Calculated properties

DFT-HSE06 predicts that SnAgAu2 in P4/mmm has an elastic tensor component C13 of 91.66 GPa, an elastic tensor component C33 of 113.5 GPa, an elastic tensor component C44 of 34.59 GPa and a VRH Poisson's ratio of 0.425.
DFT-r2SCAN gives Co4Ni4N in I4/mmm a density of electronic states g(E) within roughly 0.2 eV on either side of the Fermi level of 0.885 states/eV per atom, an electron spin polarization in an energy window around E_F of -77.90 % and a largest on-site spin moment of 1.704 μB.
PET-OMAD-S (machine-learned potential) gives HgSrBaGe in F-43m a speed of sound (longitudinal, polycrystalline) of 2.997 km/s, a speed of sound (shear waves, polycrystal) of 1.745 km/s and a Debye temperature from elastic constants of 183.9 K.
DFT-r2SCAN gives mu-Co6Nb7 a density of electronic states g(E) within roughly 0.4 eV on either side of the Fermi level of 1.009 states/eV per atom.
DFT-PBEsol gives FeBaSO6 in P312 a lowest zone-center optical phonon frequency (negative if imaginary) of 98.72 cm-1.
DFT-HSE06 gives SnTiPb2O6 in P4/mmm a calculated lowest direct bandgap of 3.066 eV.
DFT-PBEsol gives AlPrBaO4 in I4mm a density of 6.744 g/cc, an average nearest-neighbor distance of 2.104 angstrom, a cell parameter a of 3.795 angstrom, a cell length c of 12.62 angstrom and an average Pr-site bond length (9 nearest neighbors) of 2.578 angstrom.
DFT-r2SCAN predicts that Co5RuW2 in Amm2 has a density of electronic states g(E) within roughly 0.2 eV on either side of the Fermi level of 0.847 states/eV per atom.
DFT-PBEsol predicts that Al6RhCoW4 in P-3m1 has an E_form of -0.28 eV atom⁻¹.
mBEEF gives MgBeSi2As4 in I-4 (-3% biaxial strain in the (001) plane, other dimensions held) (remark: doubtful) a conduction-band effective mass of 0.35 m_e.
CHGNet 0.3.0 (machine-learned potential) predicts that SnZrTi2O8 in P422 has an average volume per atom of 10.8 Å³/atom.
DFT-HSE06 predicts that Ag2CuSiSe4 in I-42m (remark: doubtful: it includes the strain energy of another functional's geometry) has an E_form of -0.29 eV atom⁻¹.
M06-2X gives In2AlGa3Se6 in P-1 (P-1 order with 40% unlike pairs) a calculated electronic band gap of 3.76 eV.
SevenNet-l3i5 (machine-learned potential) predicts that Ni7PdPtRu3 in Pmmm has a G_VRH of 75.58 GPa, a Hill-averaged Young's modulus of 204.6 GPa, a VRH Poisson's ratio of 0.353, a speed of sound (longitudinal, polycrystalline) of 5.446 km/s, a speed of sound (shear waves, polycrystal) of 2.594 km/s and a Debye temperature from elastic constants of 374.2 K.
PBEsol+SOC predicts that UAsSb in P4/nmm has a net magnetic moment μ of 0.00 μB per atom.
DFT-r2SCAN gives Ni3Pt2CoFe2 in Pmmm a net magnetic moment μ of 1.40 μB per atom.
DFT-HSE06 predicts that ordered PbS0.25Te0.75 in P4/mmm (+1% [001] uniaxial strain) has a cell parameter a of 4.522 angstrom, a cell length c of 12.91 angstrom, a density of 7.823 g/cc, an average nearest-neighbor distance of 3.135 angstrom, a min. Te–1NN distance of 3.198 angstrom and a longest Te bond length in the first coordination shell of 3.425 angstrom.
DFT-PBEsol gives Ba2HfGeO6 in P4/mmm (-1% uniaxial strain along [100]) a strain energy of 1.135 meV/atom and a uniaxial stress (+ tensile, − compressive) of -2.803 GPa.
DFT-r2SCAN predicts that Al2B4As3PSb2 in Cm (+1.5% [010] uniaxial strain) has a directional harmonic mean hole mass ⟨1/m_h*⟩⁻¹ of 0.253 m_e, a strain energy of 2.243 meV/atom and a uniaxial stress (+ tensile, − compressive) of 2.646 GPa.
rigid-ion Morse (force field) predicts that Sr4TiGeO8 in Cmmm has a G_VRH of 59.93 GPa, a Hill-averaged Young's modulus of 154.9 GPa, a VRH Poisson's ratio of 0.292, a speed of sound (longitudinal, polycrystalline) of 6.224 km/s, a speed of sound (shear waves, polycrystal) of 3.372 km/s and a Debye temperature from elastic constants of 470.7 K.
DFT-r2SCAN predicts that IrHf in P4/mmm (same cell size and shape as NbIr) has a calculated electronic band gap of 0.00 eV.
r2SCAN+D3(BJ) gives C22H14N2 in P2_1/c a lowest zone-center optical phonon frequency (negative if imaginary) of 38.50 cm-1.
Experimentally, Mg2BO3F (Pnma) has a volume of 9.69 Å³/atom (diffraction). DFT-HSE06 gives Mg2BO3F in R-3c an average volume per atom of 15.8 Å³/atom.
DFT-r2SCAN predicts that Pb3Se2Te in P2/m has an E_form of -0.60 eV atom⁻¹.